| formula | symmetry | system | functional | remark | theoretical smallest direct gap [eV] | observed |
|---|---|---|---|---|---|---|
| YCuOS | Pmm2 | (001) biaxial strain, ε = +0.8% | r2SCAN | - | 0.614 | - |
| Na₂BiSbO₆ | R3 | (0001) biaxial strain, ε = +1% | HSE06@PBE | - | 2.852 | - |
| MgHgSe₂ | R3m | (101̄0)-plane biaxial strain: +2%, cell clamped out of plane | HSE06@PBE | - | 1.007 | - |
| TiGe | F4̄3m | - | HSE06 | - | 0.668 | - |
| C₄Si | R3̄m | - | PBEsol | - | 2.750 | - |
| InGa₅Te₆ | - | 2D slab, ε_biax = +2.4% in plane | PBE0@PBE | - | 2.681 | - |
| GaAl₂Sb₂As | Imm2 | (001) biaxial strain, ε = +1% | HSE06@PBE | - | 1.152 | - |
| SnZrSSe₃ | P3m1 | in the SnGeSSe₃ lattice | LDA | doubtful: the gap is so narrow that the bands may be crossed or inverted | 0.693 | - |
| Al₃PAsSb | Cm | (001) biaxial strain, ε = +4.5% | PBEsol | - | 0.988 | - |
| 2H-silver gallium oxide | - | (0001) biaxial strain, ε = -2.4% | HSE06@PBE | - | 3.178 | unstrained AgGaO2 (Pna21): band gap 2.19 eV (powder) |
| rhombohedral cadmium metastannate | - | (0001) biaxial strain, ε = -1% | HSE06@PBE | - | 2.812 | unstrained CdSnO3 (ilmenite, R-3): band gap 3.07 eV |
| indium oxide | R3̄c | at 15 GPa | revPBE | - | 1.745 | In2O3 (bixbyite, Ia-3) at ambient pressure: band gap 2.9 eV |
| AlB3N3P | Pmm2 | at 1.5 GPa | PBEsol+D3 | - | 1.346 | - |
| β-TaNO | P21/c | +3% uniaxial strain along [100] | HSE06@PBE | - | 3.622 | unstrained TaNO (P21/c): smallest direct gap 2.67 eV (powder, optical) |
| Ge₂NCl | - | 2D slab | PBE | - | 1.239 | - |
| lead titanate | - | 2D slab | HSE06 | - | 4.532 | - |
| GaAlO₃ | Cm | (100) biaxial strain, ε = -0.75% | PBEsol | - | 3.288 | GaAlO3 (alloy, R-3c): band gap 6.45 eV (film, XPS energy-loss onset) |
| SnGeSi₂O₈ | C2 | - | HSE06@PBE | - | 5.252 | - |
| InGaN₂ | P3m1 | (112̄0) biaxial strain, ε = -3% | PBE | - | 0.294 | In0.5Ga0.5N (alloy, wurtzite, P63mc): band gap 1.75 eV (film, 295 K, optical absorption) |
| Li₆SbBi | R3̄m | (0001)-plane biaxial strain: +1%, cell clamped out of plane | PBE | - | 1.151 | - |
| SbBN2 | C2/m | - | HSE06 | - | 1.436 | - |
| alpha-lithium aluminate | - | at 3 GPa | GW (G0W0@PBE) | - | 9.273 | - |
| AlB₂N₃ | Cmc2₁ | at 16 GPa | LDA | - | 4.525 | - |
| PZT 50/50 | R3m | - | GW (G0W0@PBE) | - | 3.939 | - |
| chalcopyrite copper gallium telluride | - | in the CuAlTe₂ lattice | HSEsol | - | 1.276 | unstrained CuGaTe2 (chalcopyrite, I-42d): band gap 1.24 eV |
| SnSiO₄ | Cmmm | (100)-plane biaxial strain: +1.6%, cell clamped out of plane | PBE | - | 1.426 | - |
| ReNbS₂Te₂ | - | 2D slab | PBE | - | 1.144 | - |
| TiWO₅ | I4mm | at 12 GPa | PBEsol | - | 0.929 | - |
| ZrSnS₄ | - | 2D slab | HSE06@PBE | - | 1.775 | - |
| hexagonal diamond Si | P63/mmc | - | LAK | - | 1.744 | Si (phase not stated): smallest direct gap 3.4 eV (4.2 K, at the Γ point) |
| GeSi2C3 | P63mc | -2.4% biaxial strain in the (11-20) plane, other dimensions held | LDA+SOC | - | 3.176 | - |
| zincblende beryllium selenide | F4̄3m | uniaxially strained by +2% along [110], zero transverse strain | LDA | - | 4.159 | unstrained BeSe (zincblende, F-43m): smallest direct gap 5.5 eV (direct gap at zone centre) |